We ran r2SCAN on TlInO2 (space group R-3m) and found that its DOS effective mass of electrons mde is 0.60 m_e, its electron effective mass in the lightest direction is 0.25 m_e, its largest principal value of the conduction-band effective mass tensor is 0.33 m_e, its density of states effective mass of holes mdh is 3.01 m_e, its hole effective mass in the lightest direction is 0.49 m_e and its hole effective mass in the heaviest direction is 0.88 m_e.

We ran r2SCAN+D4 on ZrSeS (space group P3m1) and found that its DOS effective mass of electrons mde is 2.12 m_e, its minimum energy separation to the next conduction band for states near the CBM is 2.02 eV, its electron effective mass in the lightest direction is 0.52 m_e, its largest principal value of the conduction-band effective mass tensor is 2.03 m_e, its energy of the next band above the CBM at the same k-point, relative to the CBM is 2.22 eV and its density of states effective mass of holes mdh is 1.21 m_e.

We ran r2SCAN+rVV10 on Ag2PtBr6 (space group R-3) and found that its DOS effective mass of electrons mde is 5.03 m_e, its electron effective mass in the lightest direction is 1.29 m_e, its largest principal value of the conduction-band effective mass tensor is 1.90 m_e, its energy of the next band above the CBM at the same k-point, relative to the CBM is 0.44 eV, its density of states effective mass of holes mdh is 7.95 m_e and its hole effective mass in the lightest direction is 2.14 m_e.

We ran r2SCAN+rVV10 on Mn2RbPSe (space group I4mm) and found that its DOS effective mass of electrons mde is 2.25 m_e, its electron effective mass in the lightest direction is 1.46 m_e, its largest principal value of the conduction-band effective mass tensor is 1.47 m_e, its energy of the next band above the CBM at the same k-point, relative to the CBM is 0.30 eV, its density of states effective mass of holes mdh is 2.11 m_e and its hole effective mass in the lightest direction is 0.33 m_e.

We ran r2SCAN+rVV10 on PbSnS2 (space group Pmc21) and found that its DOS effective mass of electrons mde is 0.40 m_e, its electron effective mass in the lightest direction is 0.19 m_e, its largest principal value of the conduction-band effective mass tensor is 0.43 m_e, its energy of the next band above the CBM at the same k-point, relative to the CBM is 0.98 eV, its density of states effective mass of holes mdh is 0.67 m_e and its hole effective mass in the lightest direction is 0.35 m_e.

We ran r2SCAN on half-Heusler MgLiN and found that its DOS effective mass of electrons mde is 0.83 m_e, its electron effective mass in the lightest direction is 0.39 m_e, its largest principal value of the conduction-band effective mass tensor is 0.39 m_e, its energy of the next band above the CBM at the same k-point, relative to the CBM is 5.00 eV, its density of states effective mass of holes mdh is 6.98 m_e and its hole effective mass in the lightest direction is 1.50 m_e.

When Sr(N3)2 (space group Fddd) is calculated with r2SCAN, the DOS effective mass of electrons mde is 0.98 m_e, the electron effective mass in the lightest direction is 0.59 m_e, the largest principal value of the conduction-band effective mass tensor is 2.56 m_e, the energy of the next band above the CBM at the same k-point, relative to the CBM is 0.62 eV, the density of states effective mass of holes mdh is 15.90 m_e and the hole effective mass in the lightest direction is 2.81 m_e.

We ran r2SCAN on MnLiSb (space group P4/nmm) and found that its DOS effective mass of electrons mde is 1.29 m_e, its electron effective mass in the lightest direction is 0.60 m_e, its largest principal value of the conduction-band effective mass tensor is 0.97 m_e, its energy of the next band above the CBM at the same k-point, relative to the CBM is 0.00 eV, its density of states effective mass of holes mdh is 1.72 m_e and its hole effective mass in the lightest direction is 0.66 m_e.

We ran r2SCAN+rVV10 on BiSI (space group P3m1) and found that its DOS effective mass of electrons mde is 1.83 m_e, its electron effective mass in the lightest direction is 1.25 m_e, its largest principal value of the conduction-band effective mass tensor is 1.88 m_e, its energy of the next band above the CBM at the same k-point, relative to the CBM is 0.71 eV, its density of states effective mass of holes mdh is 5.35 m_e and its hole effective mass in the lightest direction is 0.85 m_e.

We ran r2SCAN on SnIBr (space group Pnma) and found that its DOS effective mass of electrons mde is 1.86 m_e, its electron effective mass in the lightest direction is 0.30 m_e, its largest principal value of the conduction-band effective mass tensor is 0.86 m_e, its energy of the next band above the CBM at the same k-point, relative to the CBM is 0.18 eV, its density of states effective mass of holes mdh is 1.42 m_e and its hole effective mass in the lightest direction is 0.78 m_e.

We ran r2SCAN on SrZnSi2O6 (space group C2/c) and found that its DOS effective mass of electrons mde is 0.41 m_e, its electron effective mass in the lightest direction is 0.40 m_e, its largest principal value of the conduction-band effective mass tensor is 0.43 m_e, its energy of the next band above the CBM at the same k-point, relative to the CBM is 2.61 eV, its density of states effective mass of holes mdh is 8.03 m_e and its hole effective mass in the lightest direction is 3.88 m_e.

We ran r2SCAN on rock salt SrO (space group Fm-3m) and found that its DOS effective mass of electrons mde is 1.206 m_e, its electron effective mass in the lightest direction is 0.521 m_e, its largest principal value of the conduction-band effective mass tensor is 0.521 m_e, its energy of the next band above the CBM at the same k-point, relative to the CBM is 4.69 eV, its density of states effective mass of holes mdh is 4.845 m_e and its hole effective mass in the lightest direction is 1.406 m_e. As measured, SrO (Fm-3m) has an electron mass of 0.77 m_e (polaron, Hall mobility).

We ran r2SCAN on scheelite-type ReNaO4 and found that its DOS effective mass of electrons mde is 3.29 m_e, its electron effective mass in the lightest direction is 2.48 m_e, its largest principal value of the conduction-band effective mass tensor is 5.67 m_e, its energy of the next band above the CBM at the same k-point, relative to the CBM is 0.29 eV, its density of states effective mass of holes mdh is 7.61 m_e and its hole effective mass in the lightest direction is 3.85 m_e.

When BiI2Br (space group C2/m) is calculated with r2SCAN+D4, the DOS effective mass of electrons mde is 1.04 m_e, the minimum energy separation to the next conduction band for states near the CBM is 0.50 eV, the electron effective mass in the lightest direction is 0.17 m_e, the largest principal value of the conduction-band effective mass tensor is 2.83 m_e, the energy of the next band above the CBM at the same k-point, relative to the CBM is 0.65 eV and the density of states effective mass of holes mdh is 3.39 m_e.

We ran r2SCAN on SnAlSbO6 (space group P312) and found that its DOS effective mass of electrons mde is 0.26 m_e, its electron effective mass in the lightest direction is 0.27 m_e, its largest principal value of the conduction-band effective mass tensor is 0.27 m_e, its energy of the next band above the CBM at the same k-point, relative to the CBM is 4.92 eV, its density of states effective mass of holes mdh is 16.65 m_e and its hole effective mass in the lightest direction is 1.51 m_e.

We ran r2SCAN on LaAgSe2 (space group P21/c) and found that its DOS effective mass of electrons mde is 0.40 m_e, its electron effective mass in the lightest direction is 0.28 m_e, its largest principal value of the conduction-band effective mass tensor is 0.82 m_e, its energy of the next band above the CBM at the same k-point, relative to the CBM is 0.96 eV, its density of states effective mass of holes mdh is 0.68 m_e and its hole effective mass in the lightest direction is 0.22 m_e.

We ran r2SCAN+rVV10 on MnHgS2 (space group P-4m2) and found that its DOS effective mass of electrons mde is 0.24 m_e, its electron effective mass in the lightest direction is 0.24 m_e, its largest principal value of the conduction-band effective mass tensor is 0.26 m_e, its energy of the next band above the CBM at the same k-point, relative to the CBM is 1.68 eV, its density of states effective mass of holes mdh is 6.96 m_e and its hole effective mass in the lightest direction is 2.17 m_e.

We ran r2SCAN+rVV10 on InAl3P4 (space group R3m) and found that its DOS effective mass of electrons mde is 0.82 m_e, its electron effective mass in the lightest direction is 0.34 m_e, its largest principal value of the conduction-band effective mass tensor is 0.38 m_e, its energy of the next band above the CBM at the same k-point, relative to the CBM is 0.75 eV, its density of states effective mass of holes mdh is 1.79 m_e and its hole effective mass in the lightest direction is 0.50 m_e.

When Mo2Te3Se (space group P3m1) is calculated with r2SCAN+rVV10, the DOS effective mass of electrons mde is 2.334 m_e, the electron effective mass in the lightest direction is 0.584 m_e, the largest principal value of the conduction-band effective mass tensor is 11.365 m_e, the energy of the next band above the CBM at the same k-point, relative to the CBM is 0.47 eV, the density of states effective mass of holes mdh is 1.94 m_e and the hole effective mass in the lightest direction is 1.088 m_e.

We ran r2SCAN on Be2Zn3Te5 (space group C2) and found that its DOS effective mass of electrons mde is 0.685 m_e, its electron effective mass in the lightest direction is 0.27 m_e, its largest principal value of the conduction-band effective mass tensor is 1.22 m_e, its energy of the next band above the CBM at the same k-point, relative to the CBM is 0.41 eV, its density of states effective mass of holes mdh is 1.134 m_e and its hole effective mass in the lightest direction is 0.465 m_e.

When 2H-WS2 (space group P63/mmc) is calculated with r2SCAN, the DOS effective mass of electrons mde is 1.78 m_e, the electron effective mass in the lightest direction is 0.51 m_e, the largest principal value of the conduction-band effective mass tensor is 0.58 m_e, the energy of the next band above the CBM at the same k-point, relative to the CBM is 0.84 eV, the density of states effective mass of holes mdh is 0.67 m_e and the hole effective mass in the lightest direction is 0.63 m_e. Experiment gives WS2 (single layer, P63/mmc) a hole mass of 0.4 m_e (monolayer, film, 110 K, ARPES).

We ran r2SCAN on SrSiO3 (space group Pm-3m) and found that its DOS effective mass of electrons mde is 0.34 m_e, its electron effective mass in the lightest direction is 0.34 m_e, its largest principal value of the conduction-band effective mass tensor is 0.34 m_e, its energy of the next band above the CBM at the same k-point, relative to the CBM is 2.65 eV, its density of states effective mass of holes mdh is 4.28 m_e and its hole effective mass in the lightest direction is 1.58 m_e.

We ran r2SCAN on KMnSb (space group P4/nmm) and found that its DOS effective mass of electrons mde is 2.89 m_e, its electron effective mass in the lightest direction is 1.29 m_e, its largest principal value of the conduction-band effective mass tensor is 1.37 m_e, its energy of the next band above the CBM at the same k-point, relative to the CBM is 0.46 eV, its density of states effective mass of holes mdh is 3.72 m_e and its hole effective mass in the lightest direction is 0.55 m_e.

We ran r2SCAN on PbS2 (space group I4/mcm) and found that its DOS effective mass of electrons mde is 0.48 m_e, its electron effective mass in the lightest direction is 0.19 m_e, its largest principal value of the conduction-band effective mass tensor is 0.21 m_e, its energy of the next band above the CBM at the same k-point, relative to the CBM is 1.64 eV, its density of states effective mass of holes mdh is 0.21 m_e and its hole effective mass in the lightest direction is 0.16 m_e.

When 2H-MoSe2 is calculated with r2SCAN, the DOS effective mass of electrons mde is 3.01 m_e, the electron effective mass in the lightest direction is 0.66 m_e, the largest principal value of the conduction-band effective mass tensor is 0.96 m_e, the energy of the next band above the CBM at the same k-point, relative to the CBM is 0.61 eV, the density of states effective mass of holes mdh is 1.02 m_e and the hole effective mass in the lightest direction is 1.04 m_e. Experiment gives MoSe2 (P63/mmc) an electron mass of 0.8 m_e (monolayer) and a hole mass of 0.6 m_e (monolayer, 80 K, micro-ARPES).

When NbRbS2 (space group R3m) is calculated with r2SCAN+rVV10, the DOS effective mass of electrons mde is 2.33 m_e, the electron effective mass in the lightest direction is 0.34 m_e, the energy of the next band above the CBM at the same k-point, relative to the CBM is 1.31 eV, the density of states effective mass of holes mdh is 0.49 m_e, the hole effective mass in the lightest direction is 0.43 m_e and the hole effective mass in the heaviest direction is 0.57 m_e.

When Ge3Te2I2 (space group R-3m) is calculated with r2SCAN+rVV10, the DOS effective mass of electrons mde is 1.39 m_e, the electron effective mass in the lightest direction is 0.40 m_e, the largest principal value of the conduction-band effective mass tensor is 6.85 m_e, the energy of the next band above the CBM at the same k-point, relative to the CBM is 0.00 eV, the density of states effective mass of holes mdh is 0.23 m_e and the hole effective mass in the lightest direction is 0.11 m_e.

We ran r2SCAN on ZrCaGeO5 (space group P-1) and found that its DOS effective mass of electrons mde is 0.57 m_e, its electron effective mass in the lightest direction is 0.48 m_e, its largest principal value of the conduction-band effective mass tensor is 0.79 m_e, its energy of the next band above the CBM at the same k-point, relative to the CBM is 0.72 eV, its density of states effective mass of holes mdh is 11.31 m_e and its hole effective mass in the lightest direction is 0.68 m_e.

We ran r2SCAN on AuCrSeS (space group R3m) and found that its DOS effective mass of electrons mde is 2.20 m_e, its electron effective mass in the lightest direction is 0.59 m_e, its largest principal value of the conduction-band effective mass tensor is 0.73 m_e, its energy of the next band above the CBM at the same k-point, relative to the CBM is 0.84 eV, its density of states effective mass of holes mdh is 0.95 m_e and its hole effective mass in the lightest direction is 0.50 m_e.

We ran r2SCAN on 2H-LiNbSe2 (space group P63/mmc) and found that its DOS effective mass of electrons mde is 1.90 m_e, its electron effective mass in the lightest direction is 0.46 m_e, its largest principal value of the conduction-band effective mass tensor is 0.68 m_e, its energy of the next band above the CBM at the same k-point, relative to the CBM is 0.74 eV, its density of states effective mass of holes mdh is 0.67 m_e and its hole effective mass in the lightest direction is 0.66 m_e.

We ran r2SCAN+rVV10 on CoSBr (space group Pmmn) and found that its DOS effective mass of electrons mde is 1.68 m_e, its electron effective mass in the lightest direction is 0.27 m_e, its largest principal value of the conduction-band effective mass tensor is 4.42 m_e, its energy of the next band above the CBM at the same k-point, relative to the CBM is 0.48 eV, its density of states effective mass of holes mdh is 1.56 m_e and its hole effective mass in the lightest direction is 0.10 m_e.

We ran r2SCAN+rVV10 on ZrGeTe3Se (space group Cmc2_1) and found that its DOS effective mass of electrons mde is 0.97 m_e, its electron effective mass in the lightest direction is 0.41 m_e, its largest principal value of the conduction-band effective mass tensor is 0.87 m_e, its energy of the next band above the CBM at the same k-point, relative to the CBM is 0.00 eV, its density of states effective mass of holes mdh is 0.63 m_e and its hole effective mass in the lightest direction is 0.46 m_e.